SevenNet-0 (machine-learned potential) gives Zr$_{2}$NS (space group P4/mmm) a formation enthalpy of -1.3 eV/atom.
PBE predicts that NiPt (space group R-3m) (+2.4% uniaxial strain along [0001]) has a total magnetic moment per atom of 0.5 μB per atom. Measurements on unstrained Ni0.5Pt0.5 (alloy, Fm-3m) find a saturation moment per atom of 0.22 μB (average moment per atom).
PBEsol predicts that TiWSi4 (space group Amm2) (+2% uniaxial strain along [100], other dimensions held) has a calculated E$_{gap}$ of 0.0 eV.
PBE predicts that ordered Co$_{2}$As$_{0.8}$P$_{0.2}$ (space group R-3m) has a mean atomic volume of 13 Å^3/atom.
PBEsol gives a two-dimensional (2D) nanosheet of TiPSe$_{3}$ (remark: doubtful) a total magnetic moment per atom of 0.2 μB per atom.
PBEsol gives aluminum arsenide (space group Cmcm) a theoretical density of 4.681 g/cm³, an average nearest-neighbour interatomic distance of 2.618 Å, a length of lattice vector a of 5.236 Å, a lattice parameter b of 5.264 Å, a lattice constant c of 5.246 Å and a shortest Al nearest-neighbor distance of 2.618 Å. Experiment gives AlAs (phase not stated) a density of 3760 kg/m³ (4 K).
MEAM (force field) predicts that MnFe2Ni9 (space group P-3m1) (+1.5% uniaxial strain along [11-20]) has a strain energy of 1.655 meV atom⁻¹ and an applied uniaxial stress (σ > 0 for tension) of 3.071 GPa.
LDA predicts that Al$_{2}$B$_{3}$N$_{3}$P$_{2}$ (space group Cm) (under 20 GPa pressure) (remark: doubtful) has an orientationally averaged effective hole mass (harmonic average) of 0.445 m_e.
PBE+U predicts that Fe$_{3}$V$_{2}$CrO$_{8}$ (space group R-3m) has a length of lattice vector a of 6.041 Å and a lattice constant c of 15.04 Å.
PET-OMat-S+D3(BJ) (machine-learned potential) gives TaVSe$_{5}$ (space group Pm) a mean atomic volume of 27 Å^3/atom.
SevenNet-0 (machine-learned potential) predicts that Cd2Zn3S3Se2 (space group R3m) (-0.8% biaxial strain in the (0001) plane) has a strain energy of 0.988 meV atom⁻¹ and an avg. in-plane stress (+ = tension) of -0.832 GPa.
PBEsol gives silicon carbide (space group P6$_{3}$/mmc) a mean atomic volume of 8 Å^3/atom. Measurements on SiC (R3m) find a volume of 10.36 Å³/atom (diffraction).
PBE gives CeAgCuGe$_{2}$ (space group I-4m2) (ε$_{biax}$ = -1% in the (001) plane) a total magnetic moment per atom of 0.1 μB per atom.
PBE gives HfAlC$_{2}$ (space group R-3m) (ε$_{biax}$ = -1% in the (0001) plane) an ε$_{zz}$ (z normal to the (0001) plane) of 0.770 %.
MACE-MPA-0+D3(BJ) (machine-learned potential) predicts that a two-dimensional (2D) nanosheet of boron arsenide has a lowest zone-center optical phonon frequency (negative if imaginary) of 117.5 cm-1.
PBEsol predicts that Cd$_{3}$Hf$_{2}$SnO$_{9}$ (space group P3m1) has a theoretical density of 7.784 g/cm³, an average nearest-neighbour interatomic distance of 2.069 Å, a length of lattice vector a of 5.684 Å, a lattice constant c of 7.296 Å and a mean Cd-site bond distance (CN = 3) of 2.329 Å.
LDA predicts that GeZnTe$_{2}$ (space group R-3m) has a C$_{13}$ of 46.59 GPa, a C$_{33}$ of 95.85 GPa and a C$_{44}$ of 33.57 GPa.
r2SCAN gives HgZn$_{7}$SeTe$_{7}$ (space group Pm) (uniaxial strain ε = -2% along [001]) a calculated E$_{gap}$ of 1.1 eV.
r²SCAN+rVV10 gives La$_{2}$RhIn$_{8}$ (space group P4/mmm) a N(E) within ~0.4 eV of E$_{F}$ of 0.395 states/eV per atom.
PBEsol predicts that ordered Sn$_{0.5}$Ge$_{0.5}$O$_{2}$ (space group P2/c) has a calculated E$_{g}$^dir of 1.165 eV.
PBE gives ReMoO$_{6}$ (space group P4mm) (remark: doubtful: it includes the strain energy of another functional's geometry) a ΔE vs. P4212 order of -8.062 meV atom⁻¹.
r²SCAN+rVV10 predicts that Ge$_{2}$ScGaTe$_{5}$ (space group P3m1) (remark: doubtful: it includes the strain energy of another functional's geometry) has a formation enthalpy of -0.4 eV/atom.
PBEsol0 predicts that In$_{5}$GaAs$_{6}$ (space group P-4m2) has a calculated E$_{gap}$ of 1.1 eV.
optB86b-vdW gives CdCuO2 (space group R3m) (-0.5% uniaxial strain along [0001]) a total magnetic moment per atom of 0.0 μB per atom.